We ran CHGNet 0.3.0+D3(BJ) (machine-learned potential) on GaAlSb2 (R3m, no. 160) and found that its volume per atom is 28.5 Å³/atom. When W2Se (P4/nmm, no. 129) is calculated with PBE+D3(BJ), the volume per atom is 17.2 Å³/atom. When ZrHfO4 (Pmmn, no. 59) is calculated with LDA, the volume per atom is 10.7 Å³/atom. We ran PBE+U on Li2Cr3BiO8 (R-3m, no. 166) and found that its volume per atom is 11.6 Å³/atom. When HfTe2 (P-3m1, no. 164) is calculated with optB88-vdW, the volume per atom is 31.6 Å³/atom. We ran PET-OMAD-S (machine-learned potential) on Ge3Si3N8 (P-6, no. 174) (-2% (0001) biaxial strain) and found that its volume per atom is 11.0 Å³/atom. When ZrSi3O8 (Pmmm, no. 47) is calculated with PBEsol, the volume per atom is 9.2 Å³/atom. When BiTe (P-3m1, no. 164) is calculated with PBE+D3(BJ), the volume per atom is 33.7 Å³/atom. Measurements on it find a volume of 33.89 Å³/atom (diffraction). When GaBP2 (P3m1) is calculated with WC, the volume per atom is 15.9 Å³/atom. When FeCoB2 (Cc, no. 9) is calculated with MACE-MPA-0 (machine-learned potential), the volume per atom is 7.7 Å³/atom. We ran GFN1-xTB (tight binding) on Cu (I4/mmm, no. 139) and found that its volume per atom is 14.1 Å³/atom. Experimentally, Cu (Fm-3m) has a volume of 11.83 Å³/atom (diffraction). When BaCaTi2O6 (Pm, no. 6) (at 12 GPa) is calculated with PET-OMat-S (machine-learned potential), the volume per atom is 11.7 Å³/atom.